HgZn3S2Se2 (Cm) | r2SCAN | a-axis lattice constant 27.04 Å | lattice parameter b 3.972 Å | lattice parameter c 6.968 Å | crystallographic density Dx 5.678 g cm⁻³ | average nearest-neighbor distance 2.397 Å | β (conventional cell) 104.7 deg
BiScSb₂Te₆, 2D form | r2SCAN | me* 0.26 m_e
TiNiSb (F4̄3m) | PBEsol (remark: without LO-TO splitting) | highest phonon wavenumber at q = 0 (without LO–TO splitting) 227 1/cm
HgF (I4/mmm) | r2SCAN+D4 | calculated Eg (direct) 2.730 eV
Lu₂YLaO₆ (Pm), uniaxial strain ε = -2% along [100] | r2SCAN (remark: doubtful) | me* 0.67 m_e
4H-elemental silver (P6₃/mmc), +2.4% biaxial (0001) strain at constant perpendicular cell length | GFN1-xTB (tight binding) | E_strain 14.89 meV/atom | direction-averaged in-plane stress σip (positive for tension) 4.896 GPa
Pb4S2SeTe (Pmm2) | rev-vdW-DF2 | a-axis lattice constant 4.279 Å | lattice parameter b 4.485 Å | lattice parameter c 12.05 Å | crystallographic density Dx 7.898 g cm⁻³ | average nearest-neighbor distance 2.831 Å
Fe₄ZnCaO₈ (R3m) | PBEsol | density of states N(E) averaged over approximately EF ± 0.4 eV 0.471 states/eV per atom | spin polarization near EF -19.18 % | maximum spin magnetic moment on a single atom 3.413 μB
NiPtFe₂ (Cmmm), ε_biax = -1.5% in the (010) plane | MACE-MPA-0 (machine-learned potential) | E_strain 4.129 meV/atom | direction-averaged in-plane stress σip (positive for tension) -3.556 GPa
Ta₃ZrSi₄ (Pmm2), pressure: 4 GPa | PET-OMAD-S (machine-learned potential) | cell volume per atom 16 Å³ per atom
GaBNP (Pm) | PBE | density of states N(E) averaged over approximately EF ± 0.2 eV 0.070 states/eV per atom
PbGeO₂ (Cm) | rev-vdW-DF2 | cell volume per atom 18 Å³ per atom
AgAuS (Fddd), -2.4% biaxial strain in the (001) plane | PET-OMat-S (machine-learned potential) | E_strain 2.328 meV/atom | direction-averaged in-plane stress σip (positive for tension) -0.618 GPa
magnesium orthosilicate (Mg₂SiO₄) (Fd3̄m) | PBEsol+D3(BJ) | static relative permittivity 8; vs measured: Mg2SiO4 (Pnma): static permittivity 6 (ceramic, at 1 MHz, bulk density 2.8 g/cm3)
GaIn₃P₄ (R3m) | LDA | calculated band-gap energy 0.2 eV; vs measured: In0.75Ga0.25P (P63mc): band gap 1.6 eV (nanostructure, 10 K, photoluminescence assigned to band-to-band emission)
zircon (ZrSiO₄), uniaxial strain ε = -1.5% along [110] | r2SCAN | lowest zone-center optical phonon frequency (negative if imaginary) 134.4 1/cm | mean electronic dielectric constant ε∞ 3.880 | zero-frequency electronic refractive index (directional average) 1.970; vs measured: unstrained ZrSiO4 (zircon, I41/amd): electronic permittivity 3.84 (above 10^12 Hz), refractive index 1.93 (at 589 nm, single value listed)
magnesium silicon nitride (MgSiN₂) (R3m) | HSE06 | calculated Eg (direct) 2.719 eV; vs measured: MgSiN2 (Pna21): smallest direct gap 6.35 eV (film, optical transmittance)
AgLiO (R3m) | PBE | cell volume per atom 12 Å³ per atom
η-diiron carbide, ε_biax = -1.5% in the (100) plane | PBEsol | total magnetic moment per atom 1.0 μB/atom; vs measured: unstrained Fe2C (ε): saturation moment per atom 1.15 μB
Cs2CdSnCl6 (P4/mmm) | HSE06@PBE | calculated band-gap energy 0.8 eV
NbCo₃Li₂O₈ (R3̄m), uniaxial strain ε = -3% along [11̄00] | PBE | cell volume per atom 10 Å³ per atom
wurtzite GaN (P63mc) | PBEsol | a-axis lattice constant 3.181 Å | lattice parameter c 5.184 Å | crystallographic density Dx 6.120 g cm⁻³ | average nearest-neighbor distance 1.945 Å | shortest center-to-vertex distance in the Ga coordination polyhedron 1.945 Å | largest Ga–ligand distance in the first coordination shell 1.952 Å; vs measured: a = 3.19, c = 5.189 Å, density 6.1 g/cm³ (298 K)
ZrGe₃O₈ (C222) | PET-OMat-S (machine-learned potential) | cell volume per atom 12 Å³ per atom
Os₂Mn₂O₉ (Fdd2) | PBE+U | total magnetic moment per atom 0.0 μB/atom
NiTa2 (Fm-3m) | PBEsol (remark: without LO-TO splitting) | highest phonon wavenumber at q = 0 (without LO–TO splitting) 208 1/cm
Ge₂Bi₂Te₅ (Cm), ε_biax = -2% in the (100) plane | PBEsol | E_strain 8.162 meV/atom | direction-averaged in-plane stress σip (positive for tension) -2.087 GPa
MgSnSiGeN₄ (Cm), ε_biax = -1% in the (001) plane | PBEsol | cell volume per atom 12 Å³ per atom
Mg₂SSe (P3m1) | GW (G₀W₀@PBE) | calculated Eg (direct) 4.177 eV
HgCdSe₂ (P4̄m2) | LDA | bulk modulus B0 62 GPa
manganese dichloride (MnCl₂) (C2/m), -3% biaxial (001) strain at constant perpendicular cell length | HSE06 | total magnetic moment per atom 0.0 μB/atom
Li₆AsO₅Cl (F4̄3m), ε_biax = +0.75% in the (001) plane | SevenNet-l3i5 (machine-learned potential) | E_strain 0.378 meV/atom | direction-averaged in-plane stress σip (positive for tension) 0.673 GPa
Sn2SSe, sheet | PBEsol | IP 4.3 eV